DFT results

Within r2SCAN, Ni5AlAs in No. 123 is found to have an average volume per atom of 11.8 A^3/atom. Within HSE06+D3(BJ), C6H8Al2O4 in P-1 is found to have a calculated band gap of 3.74 eV. Within PET-OMat-S (machine-learned potential), YHf4Ni5 in P4/mmm is found to have a bulk modulus B_0 of 128 GPa. SiSe2 in No. 164 (ε_biax = +2.25% in the (0001) plane) was studied in rVV10, where its average volume per atom equals 23.0 A^3/atom. As measured, unstrained SiSe2 (Ibam) has a volume of 28.25 Å³/atom (diffraction). VMo3 in No. 225 was studied in HSE06, where its DOS within ~0.2 eV of E_F equals 0.399 states/eV per atom and its average v_F equals 7.979 10⁵ m/s. Within HSE06, La4BiAs2Te in No. 10 is found to have a calculated band gap of 0.00 eV. LiAgAl2Sn2Se8 in No. 44 was studied in r2SCAN, where its heat of formation equals -0.72 eV atom⁻¹. TaPt3Se8 in No. 12 (uniaxial strain ∥ [001]: +1.6%) was studied in HSE06+D3(BJ), where its DOS within ~0.4 eV of E_F equals 0.236 states/eV per atom, its strain energy E_s equals 1.751 meV/atom and its uniaxial normal stress (compression negative) equals 1.722 GPa. Within rev-vdW-DF2, Pb3CdSe4 in No. 38 is found to have an average electron effective mass of 0.13 m₀. Within GW (G0W0 from PBE), wurtzite MgSe in P63mc (-0.75% uniaxial strain along [1-100]) is found to have a calculated band gap of 4.17 eV. As measured, unstrained MgSe (zinc blende, F-43m) has a band gap of 4.05 eV (300 K). Within PET-MAD-S 1.6 (machine-learned potential), ordered In0.875Ga0.125P0.625Sb0.375 in No. 160 is found to have an elastic stiffness c44 of 23.56 GPa, a Hill-averaged Poisson ratio of 0.294, a Vickers hardness (empirical model) of 4.025 GPa, a longitudinal sound velocity v_l (polycrystalline) of 4.222 km s⁻¹, a transverse wave speed c_T in a polycrystalline solid of 2.280 km s⁻¹ and a Debye temperature from elastic constants of 248.9 K. Within OFR2, TiNb4 in No. 87 (at 3 GPa) is found to have a DOS within ~0.2 eV of E_F of 1.556 states/eV per atom. GaAl7P2As6 in Pm was studied in DD-r²SCANH, where its calculated direct band gap equals 2.268 eV. Ni3HgAl2 in No. 123 was studied in HSE06 (remark: doubtful: it includes the strain energy of another functional's geometry), where its heat of formation equals -0.46 eV atom⁻¹. ordered Cs0.75Na0.25Te in No. 71 (uniaxial strain ∥ [001]: +1.6%) was studied in PET-OMAD-S (machine-learned potential), where its average volume per atom equals 46.6 A^3/atom. HfTa3V4 in No. 65 (cell parameters taken from HfTa3Nb4) was studied in PBEsol, where its DOS within ~0.2 eV of E_F equals 1.907 states/eV per atom.